Computed values

1. zinc-blende Si0.5Ge0.5: GLLB-SC calculated VBM–CBM gap 1.0 eV; vs experiment: Si0.5Ge0.5 (alloy, amorphous): optical gap = 1.45 eV (film, hydrogenated a-Si,Ge:H, about 50 at.% Ge, glow discharge, Tauc plot)
2. fluorite-type ScH2 (Fm-3m), (110) surface, 5.0 Å film: DFT (LDA) (remark: doubtful: it includes the strain energy of another functional's geometry) E_surf 1.6 J/m^2
3. Sr2PbO4-type Cd2SnO4: DFT-PBEsol average volume per atom 13 Å³ per atom; vs experiment: volume = 12.51 Å³/atom (diffraction)
4. ScHf5(10-10) (P-62m), 4.8 Å thick film: DFT-PBEsol DOS within ~0.2 eV of EF 1.356 states/eV per atom
5. TaNbWC3 (I4mm), neutral tantalum-on-niobium antisite defect, supercell of 30 atoms: DFT (LDA) DOS within ~0.4 eV of EF 0.352 states/eV per atom
6. Cu2TlS2(101) (I4/mmm), 3.6 Å thick film: DFT-PBEsol E_surf 0.4 J/m^2
7. Ga2AlSb3(100) (Imm2), 6.5 Å thick film: optB88-vdW IP 4.7 eV
8. Sc2AlN3(100) (Cmc21), 10.6 Å thick film: DFT-PBEsol calculated minimum direct band gap 0.918 eV
9. NiSnAs2 (R3m), (11-20) surface, 6.0 Å film: DFT-PBE DOS within ~0.2 eV of EF 0.342 states/eV per atom
10. MoSSe (P-6m2), phosphorus at the selenium position (site 1 of 2), on 1 of 12 sublattice sites: PBE+D3(BJ) length of lattice vector a 3.214 angstrom, c 24.50 angstrom, average bond length at the dopant site (3 nearest neighbors) 2.408 angstrom, relative change in volume per atom -1.130 %
11. Ta2Co(101) (I4/mcm), 9.5 Å thick film: DFT-PBEsol average nearest-neighbour interatomic distance 2.489 angstrom, z_max − z_min of the slab's atomic positions 7.989 angstrom, minimum interatomic distance 2.388 angstrom
12. Au2CdHfSn2(11-20) (R3m), 4.6 Å thick film: DFT-PBE (remark: doubtful) DOS within ~0.2 eV of EF 0.440 states/eV per atom
13. C(111) (Fd-3m), hydrogen-terminated film, 10.3 Å thick: DFT (LDA) IP 3.9 eV
14. ordered NbSe0.75S1.25, sheet: GFN1-xTB (tight binding) DOS within ~0.4 eV of EF 0.975 states/eV per atom
15. Bi2O2Se(101) (I4/mmm), 11.1 Å thick film: PET-OMAD-S (machine-learned potential) E_surf 0.5 J/m^2
16. alpha-quartz GeO2: DFT-PBEsol calculated density 4.251 g/cm^3, average nearest-neighbour interatomic distance 1.752 angstrom, length of lattice vector a 4.987 angstrom, c 5.691 angstrom, average distance from Ge to its 4 nearest neighbors 1.755 angstrom; vs experiment: density = 4.25 g/cm³ (hexagonal, 298 K), a = 4.985, c = 5.648 Å (trigonal)